Within SCAN, NaCuZn2H6 (space group Fm-3m) is found to have a computed energy band gap of 0.00 eV.
Sodium incorporated on the barium sublattice (Na_Ba) in tetragonal BaO2 (1 in 8) was studied in PBEsol, where its ΔE_sub equals 4.00 eV.
Within PET-OMat-S (machine-learned potential), Ge substituting for B (next to 1 N) in B2NP (space group R3m) (1 in 26) is found to have a ΔE_sub of 4.81 eV.
Iridium incorporated on the ruthenium sublattice (Ir_Ru) in Ru2CoNiAl4 (space group Cmmm, #65) (25% Ir) was studied in LDA (VWN), where its density of states within about 0.4 eV of the Fermi energy equals 0.435 states/eV per atom.
Within PET-OMat-S (machine-learned potential), Sc4InN5 (space group I4/mmm, #139) is found to have a Hill shear modulus of 129.3 GPa, a VRH Young's modulus of 314.4 GPa, an elastic stiffness c11 of 382.6 GPa, an elastic stiffness c12 of 69.32 GPa, an elastic stiffness c13 of 110.8 GPa and an elastic stiffness c33 of 313.4 GPa.
In experiments on BN (cubic, F-43m), the electron affinity is -0.3 eV. A sheet of BN (space group Fmm2, #42) (5 layers) was studied in rev-vdW-DF2, where its EA equals 1.76 eV.
The (11-20) surface of TaWN2 (space group P-6m2) (8.7 Å film) was studied in r2SCAN, where its density of states within about 0.2 eV of the Fermi energy equals 0.316 states/eV per atom.
Within PBE+D3(BJ), Bi substituting for Te (site 1 of 3) in Pt4Se5Te3 (space group P3m1) (1 in 9) is found to have a unit cell dimension a of 3.890 Å, a c lattice constant of 19.58 Å, an average distance from the dopant site to its 3 nearest neighbors of 2.737 Å and a ΔV_atom/V_atom of 0.512 %.
Arsenic incorporated on the selenium sublattice (As_Se) (site 2 of 2) in Al4TeSe2S (space group P3m1, #156) (1 in 8) was studied in PBEsol0 (remark: doubtful), where its computed largest Eg near the Fermi energy equals 1.073 eV, its total spin moment per cell equals 0.500 μB and its maximum atom-resolved spin moment equals 0.131 μB.
A sheet of TiSeTe was studied in PBE (remark: doubtful), where its E_vac − E_VBM equals 5.28 eV.
the diamond-cubic Ge (110) surface (10.2 Å film, hydrogen-capped) was studied in PET-MAD-S 1.6 (machine-learned potential), where its surface energy referenced to the bulk and molecular H2 equals 0.442 J/m^2.
Ge3SiO8 (space group C2/m, #12) was studied in optB88-vdW, where its computed largest Eg near the Fermi energy equals 2.555 eV and its computed E_LUMO − E_HOMO equals 2.555 eV.
Within PBE, GaAl5AsP5 (space group Pmm2, #25) is found to have a computed energy band gap of 1.45 eV.
Within RPBE, TaSTe (space group I-4m2, #119) (remark: doubtful) is found to have a density of states within about 0.4 eV of the Fermi energy of 0.644 states/eV per atom.
As measured, CsPbBrCl2 (alloy, Pnma) has a band gap of 2.88 eV. CsPbBrCl2 (space group Pmn21, #31) was studied in LDA, where its computed energy band gap equals 2.84 eV.
Within PBE+D3(BJ), niobium incorporated on the tantalum sublattice (Nb_Ta) in TaWS4 (space group P-6m2, #187) (1 in 4) is found to have a unit cell dimension a of 3.227 Å, a c lattice constant of 12.02 Å, an average distance from the dopant site to its 6 nearest neighbors of 2.453 Å and a ΔV_atom/V_atom of -0.108 %.
Within PBE, a neutral arsenic monovacancy (V_As) in tetragonal Fe2As (space group P4/nmm, #129) (24-atom cell, As-rich) (remark: doubtful) is found to have a formation energy of 2.06 eV.
Within PBE, In2PSb (space group P3m1, #156) (remark: without LO-TO splitting) is found to have a highest Γ-point phonon frequency of 277 cm⁻¹.
Li2Sb2SeS3 (space group Pm, #6) was studied in HSE06, where its computed energy band gap equals 0.30 eV.
SnSi7 (space group P-43m, #215) was studied in PET-OMAD-S (machine-learned potential), where its formation energy per atom equals 0.07 eV atom⁻¹.
Within PBEsol, carbon incorporated on the arsenic sublattice (C_As) (site 2 of 5) in In6PAs5 (space group P3m1, #156) (1 in 20) is found to have a ΔE_sub of 3.27 eV.
ThGe2 (space group I41/amd, #141) was studied in r2SCAN, where its volume per atom equals 22.9 Å3/atom.
Within rev-vdW-DF2, a sheet of Hf3SSe5 (space group R3, #146) (1 layer) is found to have a formation energy per atom of -1.33 eV atom⁻¹.
Within r2SCAN, a neutral hafnium monovacancy (V_Hf) in HfTaSi2 (space group P4/mmm, #123) (32-atom cell) is found to have a mean radial displacement of the defect's first coordination shell (positive outward) of -0.147 Å and a max. displacement of host atoms of 0.149 Å.